According to HSE, intermetallic Nb3Pt2 [I4/mmm, no. 139] has a D(E) averaged from about 0.2 eV below to about 0.2 eV above EF of 0.578 states/eV per atom. According to SevenNet-0 (machine-learned potential), MoPt3 [Pm-3m] has an atomic volume of 16 Å^3/atom. At the HSE level, the palladium germanide Pd3Ge [Fm-3m, no. 225] shows a calculated energy band gap of 0.0 eV. At the GGA-PBEsol level, WMoIrRh [Pmmm] shows a lowest optical phonon frequency at Γ (imaginary shown as negative) of 120.1 cm⁻¹. At the AM05+SOC level, the magnesium manganese silicide MgMnSi [P4/nmm, no. 129] shows a net magnetization of 0.6 μB per atom. According to GGA-PBEsol, PbTi3O7 [P21/m] (-3% uniaxial strain along [100]) has an atomic volume of 12 Å^3/atom. At the LDA level, intermetallic MgTaRuIr [F-43m, no. 216] shows a calculated energy band gap of 0.0 eV. According to GGA-PBEsol, Pb4CdSe3Te2 [Cm, no. 8] has an effective mass of electrons of 0.15 m0. At the HSE level, the potassium mercury chloride KHgCl3 [Pm-3m, no. 221] shows an isotropic aggregate VP of 3.454 km s⁻¹, a vt (polycrystal) of 1.629 km s⁻¹ and a Debye characteristic temperature from elastic data of 176.7 K. At the rev-vdW-DF2 level, FeC6Si2N6 [P-3m1, no. 164] shows an atomic volume of 15 Å^3/atom. At the GGA-PBEsol level, KMnVF6 [P312] (-2% biaxial strain in the (0001) plane) shows a net magnetization of 0.8 μB per atom. At the TASK level, dibarium trisilicate [P21, no. 4] (biaxially strained by -0.75% in the (001) plane) (remark: doubtful) shows a hole effective mass (harmonic mean over directions) of 6.432 m0. At the mBEEF level, Cr2Sc2CSi2 [C2/m, no. 12] (uniaxial strain ε = +3% along [001]) shows a calculated energy band gap of 0.0 eV. According to GGA-PBEsol, the scandium iron aluminum carbide Sc2FeAlC [P4/mmm, no. 123] (under 3 GPa pressure) has an atomic volume of 14 Å^3/atom. According to r²SCAN, intermetallic Mn5FeCo6 [Cmmm, no. 65] has a net magnetization of 2.1 μB per atom. According to mBJ, strontium nitride iodide [R-3m, no. 166] (remark: doubtful) has a hole effective mass (harmonic mean over directions) of 3.917 m0. At the HSE level, the zirconium manganese sulfide Zr2MnS4 [Fd-3m, no. 227] (ferromagnetic (001) sheets with alternating magnetization) shows a net magnetization of 0.0 μB per atom. According to r²SCAN+rVV10, r-boron nitride (under 3 GPa pressure) has a relative volume change of -6.031 %. According to MS-B86bl, ordered HfTe0.25Se0.75 [P1, no. 1] (remark: doubtful: it includes the strain energy of another functional's geometry) has a heat of formation of -1.0 eV per atom. At the r²SCAN level, Li3Ge [Fm-3m] shows a D(E) averaged from about 0.2 eV below to about 0.2 eV above EF of 0.324 states/eV per atom and an average vF of 7.757 10⁵ m/s. According to HISS, Ge3STe2 [Cm, no. 8] has a calculated energy band gap of 0.8 eV. At the PET-OMat-S (machine-learned potential) level, Ti4Pd4AgAu3 [Imm2] shows a bulk elastic modulus of 150 GPa. At the HSE level, Rb2GeClBr5 [I4mm, no. 107] (biaxially strained by +0.8% in the (001) plane) shows an atomic volume of 34 Å^3/atom. According to MACE-MPA-0 (machine-learned potential), ZrCo7 [P-6m2] has a bulk elastic modulus of 185 GPa. At the SevenNet-l3i5 (machine-learned potential) level, the bismuth ruthenium iron oxide Bi3RuFe2O9 [P-3m1, no. 164] (remark: without LO-TO splitting) shows a highest-frequency Γ mode without LO–TO splitting of 750 cm⁻¹. At the r²SCAN level, Y3Co2Sn3 [C2/m] shows a D(E) averaged from about 0.2 eV below to about 0.2 eV above EF of 0.594 states/eV per atom. At the GGA-PBEsol level, Mg3Zr4Al [P4/mmm] shows an atomic volume of 21 Å^3/atom. At the PBEsol+DMFT level, BaNb4O6 [P4/mmm] shows a largest paramagnetic-state d-shell local moment at long times of 0.122 μB, a maximum equal-time d-shell moment of 1.544 μB and a mass enhancement m*/m of 1.139. At the TASK level, HfSSe [P63mc, no. 186] shows an effective mass of electrons of 0.63 m0. According to HSE06+D3, C2H4N2Se2 [P21/c, no. 14] has an effective mass of electrons of 1.05 m0. At the WC level, gold (+2.4% strain along the [110] axis, no transverse cell relaxation) shows a calculated energy band gap of 0.0 eV. In the lab, unstrained Au (Fm-3m) shows a band gap of 0 eV (a metal, no gap). At the GGA-PBEsol level, intermetallic FeRhPdMn [I-4m2, no. 119] shows an atomic volume of 13 Å^3/atom.